1. tetragonal Cd2SSe [P-4m2], under uniaxial strain of +2% in the [100] direction: PBEsol+D3 strain energy per atom 1.420 meV/atom, uniaxial stress (+ tensile, − compressive) 0.867 GPa
2. rhombohedral MgZn6Se7 [R3m], (0001) plane strained biaxially by -0.8%: PBE+D3(BJ) CBM effective mass 0.11 m0
3. rock-salt NbC [Fm-3m]: WC mean atomic volume 11.1 Å³ per atom [measured: volume 11.16 Å³/atom (diffraction)]
4. orthorhombic scandium tantalate (ScTaO4) [Pnc2], under uniaxial strain of -0.8% in the [001] direction: MACE-MPA-0 (machine-learned potential) (remark: without LO-TO splitting) maximum zone-center phonon frequency (no LO-TO splitting) 827 1/cm